1. Li2TaNbO6 [R3], -0.8% uniaxial strain along [11-20]: HSE06@PBE calculated band gap 5.5 eV
2. orthorhombic TiZrHf2O8 [Pmm2, #25]: vdW-DF2 calculated band gap 2.3 eV
3. Hf2Si3C5 [P3m1]: HSE06@PBE calculated band gap 2.0 eV
4. trigonal SnO2 [P3221, #154]: HSE03 calculated band gap 3.2 eV; vs measured: SnO2 (phase not stated): band gap = 3.6 eV (macroscopic bulk)
5. NbScN2Br2, sheet: HSE06 calculated band gap 1.6 eV
6. orthorhombic ordered PbSe0.5Te0.5 [Pmc21, #26], +1.5% (100) biaxial strain: mBJ calculated band gap 0.7 eV; vs measured: unstrained PbSe0.5Te0.5 (alloy, Fm-3m): band gap = 0.3 eV (300 K, optical gap)
7. monoclinic PtSnS4 [P2/m, #10], +2% (001) biaxial strain: GW (G₀W₀@PBE) calculated band gap 1.6 eV
8. trigonal Sn2W2S3Se5 [P3m1, #156], at a pressure of 6 GPa: PBE+D3(BJ) calculated band gap 0.0 eV